Simulation summary

Formula	Space group	Case	Theory	Remark	Result	lab value
Rb$_2$GeClBr$_3$	Immm	-	PET-OMAD-S (machine-learned potential)	-	ΔH$_f$ -1.42 eV/atom	-
InSnSb	P63mc	-	LDA	-	electronic density of states near the Fermi level (within about 0.2 eV) 0.404 states/eV per atom	-
GdSc2ZnN	P4/mmm	at 10 GPa	HSE06	-	magnetization M 1.47 μ_B/atom	-
Sr$_2$HfMoO$_6$	Fm-3m	-	PBEsol	-	electronic density of states near the Fermi level (within about 0.2 eV) 0.407 states/eV per atom; modulus of rigidity (Hill average) 90.45 GPa; Young's modulus E in the Hill approximation 233.7 GPa; elastic tensor component C$_{11}$ 385.0 GPa; elastic tensor component C$_{12}$ 88.21 GPa; elastic tensor component C$_{44}$ 64.18 GPa	-
Ir$_4$CuAl$_3$	Pmmm	under 1.5 GPa pressure	PBEsol	-	electronic density of states near the Fermi level (within about 0.2 eV) 0.384 states/eV per atom	-
CrHf$_2$Pd	Fm-3m	-	vdW-DF-C09	-	calculated band gap 0.00 eV	-
LiAg$_2$TaSe$_4$	I-4	uniaxial strain ε = -4.5% along [100]	SG4	-	average volume per atom 24.9 Å^3/atom	-
Cs2Rb2AgAuP2	C2	-	PBEsol	-	electron effective mass 0.43 m_e	-
H8NC3Cl	P21/c	-	PBEsol	-	average volume per atom 9.4 Å^3/atom	volume = 9.42 Å³/atom (296 K, diffraction)
MnAl$_2$Ge	Cmcm	opposite spins on successive (001) layers	PBEsol+SOC	-	maximum local spin moment 0.744 μ_B; max. abs. orbital moment on a single atom 0.007 μ_B; E − E$_{FM}$ (FM-initialized reference) -4.03 meV per Mn atom	-
AgCu	P4/mmm	uniaxial strain ε = -1.5% along [110]	PET-OMat-S (machine-learned potential)	-	average volume per atom 14.8 Å^3/atom	-
GeTiO3	P4mm	at 4 GPa	r2SCAN	-	average volume per atom 11.9 Å^3/atom	-
ordered Ga$_{0.5}$Al$_{0.5}$Sb	P3m1	-	TM	-	electron effective mass 0.10 m_e	-
HfTi7O16	P1	+2% uniaxial strain along [001], other dimensions held	GFN1-xTB (tight binding)	doubtful	electron effective mass 3.46 m_e	-
InGaNSb	Pmmm	-	HSE06	-	electronic density of states near the Fermi level (within about 0.2 eV) 0.392 states/eV per atom; mean carrier speed at the Fermi energy 9.393 10⁵ m/s	-
Sc$_6$GeTe$_3$Se$_2$	C2/m	cell parameters taken from Y$_6$GeTe$_3$Se$_2$	HSE06	-	electronic density of states near the Fermi level (within about 0.4 eV) 0.467 states/eV per atom	-
Pb$_2$CdSnSe$_2$S$_2$	Pm	(100) plane strained biaxially by +1.6%, remaining dimensions unchanged	PBEsol	-	E$_{strain}$ 4.771 meV/atom; mean in-plane stress σ$_∥$ (positive = tensile) 1.960 GPa	-
Ge$_2$Bi$_2$Se$_5$	-	nanosheet	r2SCAN	-	CBM depth below vacuum 4.76 eV	-
WNiCoCu	F-43m	cell parameters taken from WRhCoCu	HSE06	doubtful	electronic density of states near the Fermi level (within about 0.2 eV) 0.183 states/eV per atom; maximum local spin moment 1.878 μ_B	-
PtAuO$_2$	P2/m	-	SevenNet-0 (machine-learned potential)	-	modulus of rigidity (Hill average) 21.52 GPa; Young's modulus E in the Hill approximation 59.14 GPa; Poisson's ratio (Hill) 0.374; longitudinal sound velocity v$_l$ (polycrystalline) 2.981 km s⁻¹; S-wave velocity of the polycrystalline material 1.336 km s⁻¹; elastic-constant Debye temperature T$_D$ 183.6 K	-
HfVRuNi	P4mm	-	RPA@r2SCAN	doubtful: it includes the strain energy of another functional's geometry	ΔH$_f$ -0.31 eV/atom	-
CoPd$_5$	Amm2	-	r2SCAN	-	magnetization M 0.64 μ_B/atom	-
vanadium(II) sulfide	Pnma	under biaxial strain of -1.6% in the (010) plane	PBEsol+DMFT	-	largest long-lived d-shell local moment in the paramagnetic state 0.438 μ_B; max. d-shell μ$_{inst}$ 1.892 μ_B; mass enhancement m*/m 1.503	-
ytterbium diiodide	Pnma	cell parameters taken from EuI$_2$	MGGAC	4f levels left out	hole effective mass (harmonic mean over directions) 0.897 m_e	-